Mn4N (Pm-3m): calculated and measured properties

### Net moment
| source | value | notes |
|---|---|---|
| MS1 | 1.986 μB/atom | calculated |
| r2SCAN+rVV10 | 2.782 μB/atom | calculated |
| DFT-r2SCAN | 2.802 μB/atom | calculated |
| DFT (LDA) | 0.329 μB/atom | calculated |
| AM05 | 0.285 μB/atom | calculated |
| r2SCAN+SOC | 2.185 μB/atom | calculated |
| DFT-PBEsol | 0.312 μB/atom | calculated |
| mTASK | 2.541 μB/atom | calculated |
| DFT-HSE06 | 2.661 μB/atom | calculated |
| MS-PBEl | 2.688 μB/atom | calculated |
| vdW-DF-C09 | 0.295 μB/atom | calculated |
| measured | 0.192 μB | saturation moment per atom, 0 K |
| measured | 0.2 μB | saturation moment per atom, 0 K |
| measured | 0.228 μB | saturation moment per atom, ε, 77 K, magnetic measurement |
| measured | 0.234 μB | saturation moment per atom, ε, 77 K |

### Volume
| source | value | notes |
|---|---|---|
| SevenNet-l3i5 (machine-learned potential) | 10.49 Å³/atom | calculated |
| MACE-MPA-0 (machine-learned potential) | 10.43 Å³/atom | calculated |
| SevenNet-0 (machine-learned potential) | 10.5 Å³/atom | calculated |
| DFT-PBEsol | 10.01 Å³/atom | calculated |
| DFT (LDA) | 9.656 Å³/atom | calculated |
| PET-OMat-S (machine-learned potential) | 10.52 Å³/atom | calculated |
| vdW-DF-C09 | 10.11 Å³/atom | calculated |
| AM05 | 9.957 Å³/atom | calculated |
| measured | 11.57 Å³/atom | diffraction |

### Formation energy
| source | value | notes |
|---|---|---|
| vdW-DF-C09 | -0.359 eV/atom | calculated |
| SevenNet-l3i5 (machine-learned potential) | -0.177 eV/atom | calculated |
| SevenNet-0 (machine-learned potential) | -0.146 eV/atom | calculated |
| measured | -127.61 kJ/mol, or -0.26452 eV/atom | formation enthalpy, 298 K |
| measured | -131 kJ/mol, or -0.271 eV/atom | formation enthalpy, ε, solution calorimetry |
| measured | -30.3 kcal/mol, or -0.263 eV/atom | formation enthalpy, ε, 298.15 K, combustion calorimetry |

### Density
| source | value | notes |
|---|---|---|
| DFT-PBEsol | 7.756 g/cm³ | calculated |
| measured | 6.76 g/cm³ | X-ray |
| measured | 6.789 g/cm³ | X-ray density |

### Lattice constant a
| source | value | notes |
|---|---|---|
| DFT-PBEsol | 3.685 Å | calculated |
| measured | 3.871 Å | perovskite, 293 K |